First-principles data

Formula; Symmetry; lab value; Method; Result
tetragonal CsRbAg2Br4; P4/mmm; -; r2SCAN+rVV10; V/N 33 Å3/atom
trigonal CsGa(SeO4)2; P-3; -; r2SCAN; m_e* 0.63 mₑ
tetragonal yttrium chromate(V); I4122; -; r2SCAN+U shifted to the HSE06 gap; "n_o(589 nm) 2.48; c-axis refractive index at 589 nm 2.59"
monoclinic ZnFe3(P2O7)2; P21/c; -; r2SCAN+U; "depth of the other spin channel's band edge below the valence band maximum 0.86 eV; fully spin-polarised energy range at the bottom of the conduction band 0.05 eV"
hexagonal KHgAs; P63/mmc; volume = 29.24 Å³/atom (diffraction); r2SCAN+rVV10; V/N 29 Å3/atom
monoclinic Cd(BF4)F; C2/c; -; r2SCAN; V/N 14 Å3/atom
orthorhombic PrPd2Ge; Pnma; -; r2SCAN; "second-order elastic constant C11 151 GPa; second-order elastic constant C12 93.7 GPa; second-order elastic constant C13 92.9 GPa; second-order elastic constant C22 190 GPa; second-order elastic constant C23 86.1 GPa; second-order elastic constant C33 151 GPa"
Ti3Pt2Si3; Cmcm; -; r2SCAN; DOS(E_F) 0.56 per eV per atom